Relaxed structures from a DFT study of interstitial K in HfZrO4 (Cmmm)

They can include metastable forms and reference structures, such as a clean host or a free molecule. Learned potentials proposed many of the starting structures, and made any amorphous part.

A periodic cell (Hf12KO48Zr12, charge -2, atomic moments summing to 0.8 μB), relaxed in r2SCAN with forces of up to 0.15 eV/Å left:
73
Lattice="6.855 -6.8707 0 -6.855 -6.8707 0 0 0 -9.7154" pbc="T T T"
Hf -3.435 -10.183 -9.713
O 1.347 -10.226 -9.672
Hf 3.443 -10.132 -9.709
O -4.769 -6.923 -9.687
Hf 0.005 -6.922 -9.692
O 2.115 -6.834 -9.652
O 1.36 -3.364 -9.675
O -0.022 -12.438 -8.111
Zr -0.024 -10.366 -8.099
O -3.365 -8.903 -8.093
O 3.485 -8.862 -8.089
O 0.009 -8.224 -8.085
Zr -3.401 -6.744 -8.098
Zr 3.535 -6.744 -8.096
O -0.017 -5.556 -8.094
O -3.395 -4.674 -8.103
O 3.503 -4.67 -8.094
Zr -0.036 -3.464 -8.091
O -0.043 -1.335 -8.088
O 2.091 -6.785 -6.565
O 1.345 -10.274 -6.536
Hf -3.412 -10.171 -6.475
Hf 3.44 -10.155 -6.486
O -4.765 -6.88 -6.509
O -2.046 -6.858 -6.461
Hf -0.017 -6.917 -6.494
O 1.377 -3.378 -6.519
Hf 0.05 -0.052 -6.464
O -1.321 -10.273 -6.439
O 4.785 -6.823 -6.41
O -1.327 -3.374 -6.424
O -3.486 -4.77 -5.095
O 0.097 -12.374 -4.925
Zr 0.076 -10.252 -4.876
O 3.276 -8.904 -4.938
Zr 3.292 -6.744 -4.904
O 0.135 -5.597 -4.918
O 3.379 -4.688 -4.917
O -3.404 -8.967 -4.829
O 0.119 -8.191 -4.845
Zr -3.418 -6.79 -4.76
Zr 0.114 -3.505 -4.827
O 0.028 -1.284 -4.838
K -1.805 -1.862 -3.415
Hf 0.073 -13.502 -3.229
O 1.368 -10.498 -3.224
Hf -3.355 -10.282 -3.23
O -1.277 -10.327 -3.245
O -4.866 -7.1 -3.22
O -1.958 -7.146 -3.241
Hf -0.002 -6.797 -3.226
O 2.09 -6.829 -3.223
O 4.747 -6.476 -3.237
O -1.366 -4.136 -3.203
Hf -3.465 -4.025 -3.204
O 1.457 -3.567 -3.214
Zr -3.399 -6.796 -1.702
Zr 0.052 -3.493 -1.655
O -0.086 -1.289 -1.685
Zr 0.04 -10.256 -1.596
O -3.391 -8.975 -1.641
O 3.421 -8.95 -1.627
O 0.111 -8.196 -1.633
Zr 3.371 -6.775 -1.59
O 0.099 -12.381 -1.537
O 0.125 -5.597 -1.537
O 3.404 -4.703 -1.55
O -3.503 -4.788 -1.324
O -1.33 -10.268 -0.029
O -2.033 -6.868 -0.003
O 4.798 -6.827 -0.038
O -1.331 -3.38 -0.014
Hf 0.049 -0.079 -0.012

A periodic cell (Hf12KO48Zr12, atomic moments summing to 0.8 μB), relaxed in r2SCAN with forces of up to 0.10 eV/Å left:
73
Lattice="6.855 -6.8707 0 -6.855 -6.8707 0 0 0 -9.7154" pbc="T T T"
Hf -3.394 -10.224 -9.712
O -1.321 -10.216 -9.707
O -2.126 -6.888 -9.68
Hf -0.074 -6.863 -9.694
O 4.748 -6.939 -9.708
Hf -3.353 -3.422 -9.694
O -1.302 -3.402 -9.684
Hf -0.035 -0.063 -9.708
O 0.055 -12.419 -8.148
Zr 0.07 -10.313 -8.113
O 3.395 -8.965 -8.078
O 0.036 -8.192 -8.077
Zr -3.532 -6.869 -8.067
Zr 3.355 -6.842 -8.111
O 0.094 -5.536 -8.093
O -3.521 -4.749 -8.094
O 3.372 -4.738 -8.149
Zr 0.103 -3.417 -8.068
O -3.462 -8.981 -8.044
O 0.031 -1.303 -8.044
O -1.33 -10.414 -6.587
O -2.025 -6.836 -6.608
O 4.757 -6.735 -6.591
O -1.404 -3.458 -6.611
Hf -0.036 -13.663 -6.474
Hf 3.36 -10.287 -6.494
Hf 0.07 -6.871 -6.492
Hf 3.464 -3.492 -6.479
O 1.31 -10.268 -6.409
O 2.119 -6.891 -6.408
O -4.75 -6.892 -6.347
O 1.318 -3.392 -6.348
O -0.03 -12.338 -4.881
Zr -0.171 -10.223 -4.866
O -2.948 -9.096 -4.864
Zr 3.611 -6.937 -4.866
Zr -3.079 -6.786 -4.871
O -0.154 -5.569 -4.872
O 3.459 -4.817 -4.885
O -3.271 -4.719 -4.872
Zr -0.355 -3.505 -4.868
O -0.493 -1.189 -4.867
O 3.472 -8.999 -4.836
O -0.046 -8.159 -4.834
K -5.147 -8.578 -4.493
O 1.313 -10.292 -3.284
O 2.117 -6.863 -3.287
Hf -0.064 -13.504 -3.186
Hf 3.36 -10.347 -3.205
Hf 0.071 -6.808 -3.207
O -4.76 -6.627 -3.227
O 1.335 -3.666 -3.228
Hf 3.494 -3.653 -3.19
O -1.319 -10.472 -3.136
O -2.026 -6.84 -3.122
O 4.747 -6.68 -3.135
O -1.402 -3.437 -3.119
O -3.471 -9.008 -1.727
O 0.046 -1.275 -1.728
Zr 0.068 -10.253 -1.591
O 3.402 -8.99 -1.63
O 0.023 -8.166 -1.631
Zr -3.488 -6.867 -1.626
Zr 3.357 -6.901 -1.591
O 0.014 -5.539 -1.565
O -3.441 -4.747 -1.567
Zr 0.067 -3.419 -1.627
O -0.002 -12.374 -1.51
O 3.427 -4.782 -1.508
O 1.391 -10.265 -0.005
O -4.805 -6.946 -0.004
O 2.035 -6.893 -0.005
O 1.377 -3.333 -0.005

A periodic cell (Hf12KO48Zr12, charge -1, atomic moments summing to 1.6 μB), relaxed in r2SCAN with forces of up to 0.15 eV/Å left:
73
Lattice="6.855 -6.8707 0 -6.855 -6.8707 0 0 0 -9.7154" pbc="T T T"
O 1.349 -10.51 -9.704
Hf -6.792 -6.821 -9.681
Hf -0.067 -6.667 -9.663
Hf -3.353 -3.627 -9.663
Hf 3.378 -3.471 -9.683
O -1.404 -10.338 -9.565
O 4.839 -6.838 -9.562
O -2.107 -6.711 -9.608
O -1.31 -3.593 -9.603
O 3.39 -9.007 -8.181
O 0.046 -8.158 -8.185
Zr 0.08 -10.299 -8.102
O -3.459 -8.989 -8.098
Zr -3.495 -6.903 -8.059
Zr 3.354 -6.865 -8.091
Zr 0.084 -3.393 -8.061
O 0.042 -1.308 -8.098
O 0.025 -12.421 -8.04
O 0.003 -5.519 -7.995
O -3.412 -4.778 -7.993
O 3.403 -4.75 -8.041
Hf -3.34 -10.298 -6.451
O 1.394 -10.239 -6.481
Hf 3.473 -10.232 -6.463
O -4.819 -6.879 -6.476
O -2.109 -6.937 -6.46
Hf -0.039 -6.935 -6.461
O 2.041 -6.931 -6.466
Hf 6.776 -6.871 -6.454
O -1.311 -3.36 -6.465
O 1.399 -3.418 -6.469
O -1.297 -10.276 -6.447
O 4.733 -6.892 -6.442
O 0.09 -12.419 -4.853
Zr -3.512 -6.854 -4.863
O 0.04 -5.556 -4.901
O -3.467 -4.743 -4.901
O 3.348 -4.75 -4.854
Zr 0.083 -3.442 -4.863
Zr 0.12 -10.302 -4.817
O -3.469 -8.967 -4.837
O 3.407 -8.987 -4.799
O 0.034 -8.183 -4.803
Zr 3.317 -6.869 -4.813
O 0.042 -1.329 -4.833
O -1.403 -10.339 -3.393
O 4.831 -6.822 -3.379
O -2.107 -6.747 -3.341
O -1.317 -3.551 -3.338
Hf -6.802 -6.871 -3.24
O -4.744 -6.874 -3.166
Hf -0.049 -6.8 -3.236
Hf -3.376 -3.502 -3.232
O 1.321 -3.418 -3.167
Hf 3.382 -3.426 -3.244
O 1.337 -10.285 -3.114
O 2.093 -6.881 -3.122
O -0.14 -12.449 -1.62
Zr -0.365 -10.374 -1.62
O 3.922 -9.086 -1.623
O -3.381 -8.996 -1.593
O -0.493 -8.088 -1.627
Zr -3.275 -6.928 -1.618
Zr 3.793 -6.789 -1.607
O -0.044 -5.492 -1.631
O -3.379 -4.81 -1.629
O 3.575 -4.721 -1.625
Zr -0.148 -3.371 -1.618
O -0.042 -1.302 -1.591
K 1.713 -8.587 -1.317
O -4.739 -6.86 -0.037
O 2.099 -6.662 -0.001
O 1.321 -3.445 -0.041

A periodic cell (Hf24KO96Zr24, charge +1), relaxed in r2SCAN:
145
Lattice="-13.71 0 0 -6.855 -6.8707 9.7154 -6.855 6.8707 9.7154" pbc="T T T"
Hf -13.658 -0.007 0.009
O -2.044 0.047 0.096
Zr -10.327 0.035 1.644
Zr -3.524 -0.002 1.615
O -15.827 -0.023 3.197
Hf -13.749 -0.019 3.217
O -8.947 -0.037 3.228
Hf -6.874 -0.014 3.243
O -11.653 -0.014 3.268
O -4.791 -0.012 3.253
O -13.778 1.303 4.812
O -6.832 1.317 4.839
O -10.227 2.074 4.781
Zr -13.708 -3.39 4.855
Zr -6.863 -3.427 4.86
O -17.132 -2.112 4.871
O -10.274 -2.123 4.872
O -13.718 -1.312 4.872
O -6.861 -1.323 4.871
Zr -17.13 -0.008 4.86
Zr -10.284 -0.045 4.854
O -3.45 2.11 4.858
Zr -13.665 3.407 4.873
Hf -10.164 3.201 6.438
O -8.162 3.306 6.417
O -15.092 3.427 6.424
Hf -17.148 -3.452 6.48
O -15.052 -3.467 6.475
O -12.361 -3.462 6.479
Hf -10.288 -3.464 6.456
O -8.205 -3.428 6.469
O -5.515 -3.449 6.487
O -15.788 -0.007 6.468
Hf -13.704 0.03 6.456
O -11.632 0.027 6.479
O -8.94 0.032 6.475
Hf -6.845 0.017 6.481
O -4.768 0.014 6.487
O -12.401 3.092 6.466
Hf -17.184 3.43 6.471
O -5.523 3.44 6.522
K -11.998 5.151 7.373
O -6.924 -5.555 8.103
O -13.735 -5.502 8.14
O -17.127 -4.759 8.108
O -10.168 -4.717 8.139
Zr -13.719 -3.393 8.105
Zr -6.875 -3.427 8.098
O -17.131 -2.116 8.093
O -10.294 -2.12 8.074
O -13.698 -1.314 8.074
O -6.861 -1.319 8.093
Zr -17.117 -0.008 8.098
Zr -10.274 -0.041 8.105
O -13.824 1.283 8.138
O -6.866 1.324 8.107
O -17.066 2.121 8.103
O -10.257 2.068 8.14
Zr -13.993 3.287 8.138
Zr -6.937 3.444 8.117
O -9.904 4.692 8.117
O -17.103 4.762 8.1
O -6.89 5.545 8.1
O -14.09 5.615 8.117
O -12.39 3.516 9.566
O -19.221 -3.445 9.705
Hf -17.145 -3.437 9.716
O -15.058 -3.416 9.727
O -12.362 -3.411 9.715
Hf -10.283 -3.376 9.748
O -8.199 -3.405 9.739
Hf -13.71 -0.058 9.748
Hf -20.558 0.003 9.717
O -18.482 0.011 9.705
O -15.793 -0.029 9.739
O -11.631 -0.023 9.714
O -8.935 -0.019 9.727
O -19.237 3.423 9.685
Hf -17.192 3.444 9.725
Hf -10.249 3.446 9.706
Hf -13.744 6.862 9.707
O -15.812 -6.782 9.794
O -8.181 3.348 9.793
O -15.095 3.39 9.812
O -20.524 -5.555 11.341
O -13.69 -5.553 11.345
O -10.316 -4.755 11.321
Zr -13.716 -3.456 11.339
Zr -20.555 -3.448 11.339
O -17.147 -2.098 11.331
O -20.555 -1.337 11.332
Zr -17.147 0.013 11.338
Zr -10.276 0.021 11.339
O -13.677 1.321 11.321
O -17.178 2.121 11.342
O -10.304 2.118 11.345
Zr -13.612 3.439 11.331
O -17.169 4.777 11.318
O -10.324 4.76 11.32
O -20.535 5.53 11.317
O -13.669 5.547 11.32
O -17.16 -4.727 11.375
O -10.278 -2.1 11.359
O -13.715 -1.334 11.359
O -20.544 1.292 11.375
Zr -20.521 3.402 11.359
O -12.345 -3.444 12.932
O -11.648 0.009 12.932
O -21.9 3.472 12.944
Hf -17.098 3.455 12.933
O -15.021 3.458 12.912
O -21.9 -3.428 12.958
O -19.209 -3.403 12.966
Hf -17.13 -3.367 12.957
O -15.047 -3.396 12.975
Hf -10.255 -3.442 12.96
Hf -20.573 -0.067 12.958
O -22.655 -0.037 12.976
O -18.494 -0.032 12.965
O -15.803 -0.007 12.959
Hf -13.738 0.008 12.96
O -19.195 3.45 12.984
O -12.347 3.449 12.969
Hf -10.263 3.451 12.959
O -20.618 1.362 14.498
O -17.072 2.133 14.528
Zr -13.637 -3.441 14.552
O -10.317 -2.11 14.581
O -13.675 -1.325 14.58
Zr -17.183 0.028 14.588
Zr -10.357 0.006 14.552
O -13.689 1.326 14.573
O -10.307 2.119 14.555
O -17.224 -2.141 14.711
O -20.479 -1.294 14.711
O -15.755 0.01 16.139
O -22.686 0.13 16.133
Hf -13.664 0.006 16.187
O -11.615 -0.004 16.237
Hf -20.686 0.232 16.156
O -18.443 0.34 16.187
Zr -23.913 -0.007 17.833
Zr -16.859 0.149 17.85
O -18.459 -0.08 19.282
O -25.321 0.012 19.401

A periodic cell (Hf24KO96Zr24, charge -1, atomic moments summing to 1.6 μB), relaxed in r2SCAN:
145
Lattice="-13.71 0 0 -6.855 -6.8707 9.7154 -6.855 6.8707 9.7154" pbc="T T T"
O -8.95 0 0.016
O -2.066 0.004 0.048
Zr -10.295 0.03 1.622
Zr -3.463 0.006 1.611
O -8.935 -0.058 3.228
O -15.805 -0.04 3.215
Hf -13.724 -0.041 3.22
O -11.634 -0.035 3.249
Hf -6.855 -0.008 3.233
O -4.776 -0.005 3.254
O -13.812 1.291 4.777
O -6.842 1.316 4.843
O -10.23 2.036 4.764
Zr -13.721 -3.358 4.852
Zr -6.875 -3.427 4.86
O -17.13 -2.113 4.874
O -10.287 -2.144 4.899
O -13.705 -1.291 4.899
O -6.861 -1.323 4.873
Zr -10.274 -0.077 4.851
Zr -17.116 -0.01 4.859
O -17.13 2.111 4.856
Zr -13.754 3.382 4.856
Hf -10.307 -3.564 6.478
Hf -17.15 -3.456 6.481
O -15.059 -3.47 6.48
O -12.376 -3.458 6.478
O -8.211 -3.451 6.477
O -5.518 -3.444 6.481
O -15.78 0.015 6.478
O -11.616 0.021 6.482
O -8.933 0.034 6.479
Hf -6.841 0.019 6.479
O -4.764 0.008 6.481
Hf -13.684 0.128 6.479
O -12.399 2.887 6.482
Hf -10.195 3.115 6.48
O -8.166 3.31 6.474
Hf -17.151 3.424 6.478
O -15.076 3.434 6.472
O -5.504 3.434 6.484
O -10.192 4.688 8.048
O -13.801 5.614 8.048
O -6.871 -5.549 8.105
O -17.146 -4.752 8.117
Zr -13.72 -3.359 8.109
Zr -6.877 -3.429 8.099
O -17.131 -2.113 8.086
O -10.287 -2.144 8.059
O -13.704 -1.293 8.059
O -6.861 -1.323 8.086
Zr -10.268 -0.078 8.108
Zr -17.114 -0.007 8.098
O -6.847 1.316 8.116
O -17.119 2.114 8.105
Zr -13.78 3.376 8.105
Zr -6.858 3.436 8.109
O -17.131 4.764 8.091
O -6.859 5.542 8.091
O -13.762 -5.471 8.194
O -10.173 -4.725 8.182
O -13.823 1.288 8.184
O -10.226 2.033 8.195
O -18.487 -6.86 9.709
O -19.217 -3.432 9.706
Hf -17.14 -3.427 9.727
O -15.058 -3.379 9.731
O -12.359 -3.399 9.713
Hf -10.271 -3.394 9.739
O -8.189 -3.394 9.744
O -8.933 -0.059 9.734
Hf -20.561 -0.009 9.726
O -18.485 -0.004 9.705
O -15.804 -0.041 9.745
Hf -13.72 -0.043 9.739
O -11.633 -0.037 9.71
O -19.214 3.425 9.708
Hf -17.136 3.441 9.718
O -8.187 3.437 9.733
O -12.361 3.459 9.682
Hf -10.275 3.479 9.695
Hf -13.716 6.825 9.693
O -11.631 6.847 9.685
Hf -6.857 6.865 9.718
O -15.07 3.427 9.765
O -20.542 -5.56 11.341
O -13.71 -5.558 11.337
O -17.138 -4.746 11.341
O -10.305 -4.748 11.333
Zr -13.702 -3.464 11.338
Zr -20.538 -3.443 11.347
O -17.16 -2.105 11.343
O -20.54 -1.33 11.343
Zr -17.165 0.007 11.346
Zr -10.293 0.027 11.338
O -20.564 1.311 11.34
O -13.685 1.311 11.333
O -17.162 2.125 11.34
O -10.282 2.121 11.338
Zr -20.549 3.406 11.338
Zr -13.673 3.429 11.328
O -17.154 4.778 11.31
O -10.312 4.764 11.333
O -20.546 5.528 11.311
O -13.681 5.541 11.332
O -10.293 -2.094 11.365
O -13.7 -1.342 11.366
O -21.922 -3.442 12.923
O -22.659 -0.009 12.949
O -15.78 0.008 12.921
Hf -10.282 3.444 12.95
O -21.912 3.495 12.941
Hf -17.123 3.477 12.935
O -15.041 3.475 12.93
O -19.215 -3.415 12.98
Hf -17.132 -3.388 12.982
O -15.043 -3.429 12.951
O -12.358 -3.446 12.96
Hf -10.277 -3.433 12.955
Hf -20.57 -0.047 12.981
O -18.486 -0.02 12.983
Hf -13.714 -0.003 12.955
O -11.634 0.008 12.961
O -12.36 3.439 12.97
O -19.212 3.47 12.967
O -20.621 1.401 14.478
O -17.029 2.145 14.491
Zr -13.699 -3.436 14.564
O -17.083 -2.176 14.637
O -23.994 -2.109 14.584
O -20.617 -1.257 14.637
O -13.708 -1.328 14.584
Zr -10.291 0 14.565
Zr -17.089 0.054 14.572
O -13.717 1.323 14.572
O -10.293 2.119 14.559
K -18.851 -1.718 16.24
O -15.77 0 16.189
Hf -13.696 0.01 16.194
O -11.632 0 16.198
O -22.681 0.125 16.19
Hf -20.651 0.32 16.193
O -18.448 0.548 16.188
Zr -23.989 -0.001 17.825
Zr -17.069 0.057 17.82

A periodic cell (Hf24KO96Zr24, charge -3), relaxed in r2SCAN with forces of up to 0.11 eV/Å left:
145
Lattice="-13.71 0 0 -6.855 -6.8707 9.7154 -6.855 6.8707 9.7154" pbc="T T T"
Zr -10.259 0.033 1.54
Zr -3.365 0.027 1.606
O -11.603 -0.011 3.212
O -8.923 -0.003 3.232
Hf -6.862 -0.029 3.23
O -4.782 0.046 3.186
Hf -13.683 -0.066 3.254
O -15.782 -0.026 3.289
O -3.575 -2.077 4.778
Zr -10.272 -0.017 4.824
Zr -3.533 0.075 4.832
O -13.644 1.363 4.783
O -3.495 2.143 4.812
Zr -6.841 3.41 4.836
O -10.252 -2.118 4.876
O -6.823 -1.353 4.862
O -13.599 -1.269 4.911
O -6.837 1.292 4.854
O -10.263 2.093 4.854
K -15.457 -1.9 6.276
O -15.123 -4.22 6.538
Hf -17.197 -4.049 6.492
O -12.23 -3.696 6.49
O -5.496 -3.583 6.482
Hf -10.236 -3.474 6.475
O -8.152 -3.46 6.472
O -8.923 -0.019 6.469
Hf -6.869 -0.021 6.478
O -4.788 0.016 6.492
O -11.583 0.074 6.487
Hf -13.602 0.247 6.483
O -15.794 0.355 6.479
O -15.04 3.381 6.475
O -12.348 3.367 6.476
Hf -10.26 3.41 6.474
O -8.189 3.393 6.474
O -5.515 3.406 6.479
Hf -17.137 3.451 6.48
Zr -13.684 -3.53 7.996
O -13.718 -1.282 7.991
O -6.814 -5.596 8.087
O -10.21 -4.782 8.119
Zr -6.827 -3.475 8.101
O -17.114 -2.109 8.079
O -10.243 -2.121 8.075
O -6.838 -1.353 8.087
Zr -10.247 -0.02 8.126
Zr -17.167 0.051 8.108
O -6.852 1.292 8.102
O -17.192 2.132 8.142
O -10.259 2.092 8.097
Zr -6.848 3.409 8.121
Zr -13.697 3.469 8.104
O -17.127 4.726 8.091
O -10.273 4.74 8.079
O -13.618 5.522 8.085
O -6.936 5.495 8.126
O -13.578 -5.634 8.183
O -13.638 1.353 8.179
O -17.231 -4.823 8.382
O -8.176 -3.467 9.706
O -19.216 -3.4 9.733
O -15.051 -3.375 9.707
O -12.313 -3.396 9.715
Hf -10.273 -3.434 9.714
Hf -17.111 -3.299 9.709
Hf -13.688 -0.096 9.693
Hf -20.558 -0.029 9.72
O -18.476 0.003 9.735
O -15.778 -0.017 9.697
O -11.611 -0.048 9.717
O -8.917 -0.006 9.728
O -19.222 3.444 9.738
O -15.051 3.447 9.701
O -12.354 3.439 9.723
Hf -10.266 3.415 9.714
O -8.191 3.391 9.731
Hf -17.148 3.495 9.714
Hf -20.535 6.828 9.718
O -18.493 6.798 9.724
O -15.753 6.835 9.691
Hf -13.697 6.789 9.728
O -11.592 6.842 9.75
O -20.565 -5.578 11.336
O -13.706 -5.584 11.325
O -17.122 -4.748 11.342
O -10.247 -4.748 11.335
Zr -20.552 -3.487 11.326
Zr -13.698 -3.488 11.265
O -10.245 -2.1 11.315
O -20.554 -1.362 11.307
O -13.719 -1.358 11.331
O -20.553 1.29 11.341
O -13.711 1.277 11.31
O -17.111 2.124 11.332
O -10.281 2.113 11.306
Zr -13.716 3.37 11.334
O -10.266 4.786 11.272
O -20.575 5.522 11.341
O -17.116 -2.08 11.397
Zr -17.096 0.034 11.35
Zr -10.269 0.027 11.405
Zr -20.562 3.39 11.411
O -17.096 4.771 11.353
O -13.701 5.5 11.37
Hf -17.114 -3.459 12.947
O -15.041 -3.487 12.939
O -19.203 -3.436 12.943
O -12.362 -3.426 12.93
Hf -20.562 -0.075 12.943
O -11.639 -0.063 12.947
O -18.457 -0.018 12.93
Hf -13.685 -0.037 12.947
O -12.376 3.412 12.916
Hf -10.28 3.549 12.946
O -21.898 -3.42 12.958
Hf -10.283 -3.373 12.952
O -22.616 -0.035 12.969
O -15.778 0.006 12.957
Hf -17.126 3.441 12.955
O -15.033 3.399 12.968
O -21.924 3.517 12.954
O -19.163 3.464 12.954
O -10.347 2.052 14.321
O -13.791 -1.374 14.539
O -20.471 1.249 14.5
Zr -20.551 -3.396 14.563
O -23.976 -2.144 14.578
O -17.125 -2.131 14.582
O -20.475 -1.342 14.583
Zr -17.145 -0.015 14.57
O -13.674 1.273 14.582
O -17.068 2.09 14.551
Zr -13.669 3.397 14.565
Zr -24.003 0.038 14.694
Zr -20.531 3.335 14.657
O -11.747 -0.363 16.191
O -22.535 -0.302 16.195
Hf -13.736 -0.081 16.192
O -18.462 -0.012 16.189
O -15.814 -0.032 16.193
Hf -20.566 0.067 16.201
Zr -24.005 0.041 17.694
Zr -17.15 -0.015 17.817
O -15.773 0.004 19.421

A periodic cell (Hf24KO96Zr24, charge -2, atomic moments summing to 0.8 μB), relaxed in r2SCAN with forces of up to 0.11 eV/Å left:
145
Lattice="-13.71 0 0 -6.855 -6.8707 9.7154 -6.855 6.8707 9.7154" pbc="T T T"
Zr -3.347 0.056 1.625
Zr -10.257 0.062 1.689
O -11.65 -0.05 3.208
Hf -13.686 -0.009 3.234
Hf -6.849 -0.036 3.216
O -4.747 0.022 3.195
O -15.782 0.049 3.26
O -8.902 -0.024 3.255
O -10.346 2.057 4.483
Zr -6.851 -3.408 4.845
O -10.297 -2.121 4.847
O -13.791 -1.338 4.825
O -6.767 -1.336 4.841
Zr -3.45 0.016 4.849
O -6.766 1.283 4.8
Zr -13.718 3.425 4.847
Zr -6.86 3.387 4.841
O -3.445 -2.096 4.872
Zr -10.299 0.059 4.948
O -13.683 1.313 4.854
O -17.11 2.131 4.855
Hf -10.306 2.865 6.333
O -8.192 2.983 6.352
O -12.322 3.307 6.421
O -5.444 3.475 6.377
O -8.195 -3.452 6.471
O -5.507 -3.458 6.472
Hf -17.126 -3.427 6.477
O -15.055 -3.444 6.471
O -12.373 -3.424 6.462
Hf -10.281 -3.382 6.456
O -11.746 -0.303 6.47
O -8.83 -0.244 6.464
O -15.815 0.011 6.47
Hf -13.738 -0.041 6.471
Hf -6.839 0.004 6.456
O -4.756 0.005 6.474
Hf -17.072 3.449 6.469
O -15.005 3.459 6.51
K -8.746 4.996 7.319
Zr -10.295 0.104 7.963
O -13.675 -5.549 8.081
O -6.819 -5.503 8.127
O -17.15 -4.754 8.082
O -10.364 -4.676 8.12
Zr -13.698 -3.422 8.074
Zr -6.849 -3.393 8.094
O -17.135 -2.103 8.083
O -10.269 -2.088 8.081
O -13.79 -1.33 8.125
O -6.782 -1.324 8.096
Zr -17.143 0.011 8.098
O -13.669 1.316 8.07
O -6.778 1.289 8.11
O -17.142 2.126 8.082
Zr -6.562 3.344 8.125
Zr -13.563 3.442 8.106
O -17.173 4.775 8.092
O -13.677 5.553 8.102
O -6.613 5.607 8.07
O -10.295 2.157 8.241
O -10.765 4.92 8.402
O -8.213 3.558 9.564
Hf -13.769 -6.857 9.723
O -15.812 -6.843 9.688
O -15.051 -3.466 9.691
O -19.216 -3.429 9.719
Hf -17.132 -3.443 9.704
O -12.367 -3.402 9.715
O -8.197 -3.39 9.704
Hf -10.282 -3.328 9.7
O -18.475 0.03 9.729
Hf -13.697 0.02 9.709
O -11.645 0.019 9.706
O -8.923 0.014 9.688
Hf -6.87 -0.024 9.718
O -15.789 0.05 9.702
O -15.026 3.426 9.652
Hf -17.084 3.461 9.722
O -18.483 -6.827 9.766
O -11.693 -6.671 9.847
O -12.397 3.303 9.816
O -19.146 3.398 9.843
Hf -10.322 3.544 9.761
O -17.118 -2.053 11.24
O -20.588 -5.541 11.327
O -13.773 -5.548 11.343
O -17.12 -4.71 11.321
O -10.221 -4.711 11.323
Zr -20.562 -3.443 11.331
Zr -13.716 -3.45 11.313
O -10.28 -2.071 11.35
O -20.564 -1.324 11.336
O -13.71 -1.335 11.312
Zr -17.127 0.063 11.323
Zr -10.279 0.054 11.265
O -20.596 1.327 11.324
O -17.072 2.14 11.339
Zr -20.686 3.447 11.279
Zr -13.786 3.399 11.345
O -17.079 4.786 11.31
O -13.721 5.529 11.292
O -20.632 5.561 11.313
O -13.761 1.291 11.379
O -10.276 2.136 11.378
O -10.258 4.813 11.407
O -15.041 -3.366 12.926
O -12.352 -3.44 12.926
Hf -10.279 -3.414 12.94
O -19.22 -3.342 12.94
Hf -17.125 -3.248 12.927
O -22.634 0.017 12.928
Hf -20.554 0.004 12.942
O -18.476 -0.009 12.946
O -12.383 3.45 12.93
O -19.249 3.461 12.907
O -21.903 -3.444 12.953
Hf -13.702 -0.072 12.955
O -15.784 -0.036 12.956
O -11.626 -0.036 12.952
O -21.942 3.427 12.979
Hf -10.305 3.448 12.97
Hf -17.183 3.491 12.958
O -15.077 3.452 12.989
Zr -23.952 0.012 14.534
O -13.656 1.343 14.501
O -17.189 2.131 14.539
Zr -20.553 3.438 14.534
O -23.937 -2.095 14.569
O -20.583 -1.327 14.574
Zr -17.098 0.012 14.594
O -20.586 1.318 14.565
O -23.989 2.122 14.574
O -17.048 -2.149 14.657
O -13.797 -1.317 14.679
O -18.525 0.025 16.137
O -11.606 0.084 16.142
O -22.661 -0.003 16.218
Hf -20.614 -0.002 16.177
Hf -13.64 0.181 16.168
O -15.798 0.281 16.188
Zr -24.062 0.012 17.83
Zr -17.428 0.153 17.876
O -15.822 -0.022 19.31
Hf -13.707 -0.004 19.413
